Within HSE06@PBE, SnGeSe4 in I-4 is found to have a theoretical lowest direct band-gap energy E_dir of 2.260 eV.
Within PBE0@PBE, GeSi2O6 in No. 21 (uniaxial [001] strain of +1%) is found to have a theoretical lowest direct band-gap energy E_dir of 6.979 eV.
Within HSE06@PBE, 4H-SiC ((0001)-plane biaxial strain: +1.6%) is found to have a theoretical lowest direct band-gap energy E_dir of 4.383 eV. When unstrained SiC (3C, F-43m) is measured, the smallest direct gap is 6.0 eV (298 K).
Within GW (G0W0 from PBE), marcasite FeS2 (uniaxial [001] strain of -1.6%) (remark: doubtful: the k-points may have missed a band edge, or a crossing of bands) is found to have a theoretical lowest direct band-gap energy E_dir of 1.339 eV.
KAsO3 in No. 227 (P = 8 GPa) was studied in GGA-PBE, where its theoretical lowest direct band-gap energy E_dir equals 0.810 eV.
A nanosheet of CdBr2 was studied in HSE, where its theoretical lowest direct band-gap energy E_dir equals 4.211 eV.
wurtzite CdTe in P63mc was studied in HSE, where its theoretical lowest direct band-gap energy E_dir equals 1.599 eV. When CdTe (P63mc) is measured, the band gap is 1.47 eV (film, UV-Vis absorption).
ordered Ge0.5Si0.5O2 in No. 65 was studied in mBJ, where its theoretical lowest direct band-gap energy E_dir equals 4.771 eV.